Simulation summary

[MACE-MPA-0 (machine-learned potential)] spinel MnRh2O4 (remark: not the ground state): volume per atom = 11.9 Å³/atom
[Stillinger-Weber (force field)] ordered Cd0.25Hg0.75S0.5Te0.5 (space group Cmm2): volume per atom = 29.1 Å³/atom
[LDA] Rh2CdPb3 (space group Fmm2): volume per atom = 20.3 Å³/atom
[PBEsol] Ta2TiC3 (space group I4/mmm): volume per atom = 10.7 Å³/atom
[PBEsol] hafnium trialuminide (space group Fmmm) (remark: doubtful: it relaxed to a cell whose proportions differ from the given one's by over 8%): volume per atom = 16.8 Å³/atom
[PBE] L10 PdPt: volume per atom = 15.4 Å³/atom
[PET-OMat-S+D3(BJ) (machine-learned potential)] Sb4Se3Te3 (space group P2/m): volume per atom = 29.0 Å³/atom
[Stillinger-Weber (force field)] CdHgZnSe3 (space group P3m1): volume per atom = 26.0 Å³/atom
[PET-MAD-S 1.6 (machine-learned potential)] rubidium graphite (space group P6/mmm): volume per atom = 13.4 Å³/atom
[PET-OMat-S (machine-learned potential)] Ti5CN4 (space group Immm): volume per atom = 9.7 Å³/atom
[SevenNet-0 (machine-learned potential)] AlAg (space group R-3m): volume per atom = 17.0 Å³/atom
[PBEsol] GaInO3 (space group R32): volume per atom = 11.2 Å³/atom [experimental value: GaInO3 (P63/mmc): volume = 11.42 Å³/atom (diffraction)]
[PBE+D3(BJ)] Cd3S2Se (space group Cm): volume per atom = 26.7 Å³/atom
[r²SCAN] YSc5N6 (space group P2/m): volume per atom = 12.0 Å³/atom
[PET-MAD-S 1.6+D3(BJ) (machine-learned potential)] chalcopyrite CGSe: volume per atom = 21.5 Å³/atom [experimental value: volume = 21.76 Å³/atom (293 K, diffraction)]
[PBEsol] CuAu-ordered In0.5Ga0.5Sb: volume per atom = 31.4 Å³/atom
[SevenNet-l3i5 (machine-learned potential)] LuTiB2O6 (space group R-3): volume per atom = 10.5 Å³/atom
[PBEsol] niobium monophosphide (space group I4_1md): volume per atom = 15.5 Å³/atom
[PBE] Mo12IrRhNi2 (space group Fm-3): volume per atom = 15.0 Å³/atom
[PBE] ordered Mg0.5Cd0.5S (space group P3m1): volume per atom = 24.6 Å³/atom
[PET-OMat-S (machine-learned potential)] Sc5InY2N8 (space group Pm): volume per atom = 12.5 Å³/atom
[SevenNet-0 (machine-learned potential)] Mg2ZnO3 (space group P-3m1): volume per atom = 9.8 Å³/atom
[PET-OMat-S (machine-learned potential)] cerium monosilicide (space group Pnma): volume per atom = 23.3 Å³/atom [experimental value: volume = 24.42 Å³/atom (diffraction)]
[PET-MAD-S 1.6 (machine-learned potential)] dititanium carbide (space group R-3m): volume per atom = 13.3 Å³/atom
[PBE+D3] chalcopyrite magnesium silicon arsenide (space group I-42d): volume per atom = 23.4 Å³/atom
[MACE-MPA-0 (machine-learned potential)] CsCl-type CaHg (space group Pm-3m): volume per atom = 27.5 Å³/atom
[RPBE] Ni3SnPbS2 (space group R-3m): volume per atom = 18.6 Å³/atom
[PBE+D3(BJ)] HfVSe4 (space group P2/m): volume per atom = 21.4 Å³/atom
[PBE] ordered FeGe0.25Si0.75 (space group R3): volume per atom = 11.5 Å³/atom
[LDA] LiCd (space group P4/mmm): volume per atom = 16.3 Å³/atom
[PBE] KO3Br (space group R3m): volume per atom = 18.7 Å³/atom [experimental value: volume = 16.95 Å³/atom (diffraction)]
[PBE] Pd6Ge2Si (space group P-62m): volume per atom = 15.1 Å³/atom